First-principles data

La2AsBi (space group R-3m)
functional: MS-PBEl
cell volume per atom: 33 A^3/atom

monoclinic Sc2InAlN4 (space group C2/m, no. 12), -0.8% axial strain in the [100] direction
functional: r2SCAN
E_strained − E_unstrained: 0.919 meV atom⁻¹
stress along the uniaxial loading direction (positive for tension): -3.076 GPa

tetragonal Fe2Ni3Cu (space group P4/mmm, no. 123)
functional: LDA
remark: doubtful: it includes the strain energy of another functional's geometry
heat of formation: 0.0 eV/atom

triclinic AuPbAsO4 (space group P-1, no. 2)
functional: HSE06
remark: doubtful
hole conductivity effective mass (directional harmonic mean): 1.699 m_e

Zr2Pt2Se7Te (space group P3m1)
functional: HSE06+D3(BJ)
C33: 62.10 GPa
C44: 29.14 GPa
Poisson's ratio (Hill): 0.234

orthorhombic TaW2MoP4 (space group Pmm2, no. 25)
functional: vdW-DF2
heat of formation: -0.3 eV/atom

LaNi2Ge2 (space group I4/mmm)
functional: HSE06
cell volume per atom: 17 A^3/atom

orthorhombic In3Ga2AlSb6 (space group C222, no. 21)
functional: r2SCAN
conduction-band effective mass: 0.02 m_e

tetragonal MgCdSSe (space group P4/mmm, no. 123)
functional: LDA
remark: without LO-TO splitting
highest-frequency Γ mode without LO–TO splitting: 238 cm^-1

Cu2CdSnTe4 (space group I-42m)
functional: r2SCAN
lattice constant a: 6.256 Å
c lattice constant: 12.37 Å
density ρ: 5.958 g/cm3
average nearest-neighbor distance ⟨d_NN⟩: 2.645 Å
measured: a = 6.198, c = 12.256 Å (powder), density 6.127 g/cm³ (stannite, 300 K, X-ray)

hexagonal KAgTe (space group P6_3/mmc, no. 194)
functional: vdW-DF3-opt1
remark: doubtful: it includes the strain energy of another functional's geometry
heat of formation: -0.6 eV/atom

Sr2TiAlO6 (space group Fm-3m)
functional: MACE-MPA-0 (machine-learned potential)
shear modulus (VRH average): 76.08 GPa
E_Hill: 195.6 GPa
C11: 259.5 GPa
C12: 98.59 GPa
C44: 73.29 GPa
Poisson's ratio (Hill): 0.286

Mo3As2P (space group P-62c)
functional: PET-OMat-S (machine-learned potential)
cell volume per atom: 16 A^3/atom

tetragonal Ir4Pt2NiRhAl4 (space group I4mm, no. 107)
functional: HSE06
aggregate shear-wave velocity V_S: 2.566 km/s
Θ_D (elastic): 359.2 K

trigonal InAl5As6 (space group P3m1, no. 156)
functional: PBEsol
remark: without LO-TO splitting
highest-frequency Γ mode without LO–TO splitting: 377 cm^-1

trigonal BaY2Se3 (space group P-3m1, no. 164), in the BaLa2Se3 lattice
functional: PBEsol
average nearest-neighbor distance ⟨d_NN⟩: 3.033 Å
average distance from the Y site to its 6 nearest neighbors: 2.975 Å

G-phase MnAl12
functional: r2SCAN
lowest zone-center optical phonon frequency (negative if imaginary): 172.7 cm^-1

monoclinic AuAg2Zn (space group C2/m, no. 12)
functional: PBEsol
cell volume per atom: 16 A^3/atom

cubic Au3Cu (space group Pm-3m, no. 221)
functional: HISS
remark: doubtful: the k-mesh, or the interpolation on it, may be too coarse
DOS within ~0.2 eV of E_F: 0.272 states/eV per atom
mean magnitude of the group velocity on the Fermi surface: 10.12 10⁵ m/s

orthorhombic Au5Tl (space group Cmmm, no. 65)
functional: PET-OMat-S (machine-learned potential)
remark: doubtful: it relaxed to a cell whose proportions differ from the given one's by over 8%
heat of formation: 0.0 eV/atom

triclinic Hf2Nb5VS12 (space group P1, no. 1)
functional: HSE06
computed VBM–CBM gap: 1.2 eV

V2CGa (space group P63/mmc)
functional: SOGGA11
cell volume per atom: 13 A^3/atom

orthorhombic KCN (space group Pmmn, no. 59)
functional: PET-OMAD-S (machine-learned potential)
cell volume per atom: 22 A^3/atom

cubic W3Ta (space group Pm-3n, no. 223)
functional: r2SCAN
density ρ: 18.24 g/cm3
average nearest-neighbor distance ⟨d_NN⟩: 2.630 Å
lattice constant a: 5.109 Å
average distance from the Ta site to its 12 nearest neighbors: 2.856 Å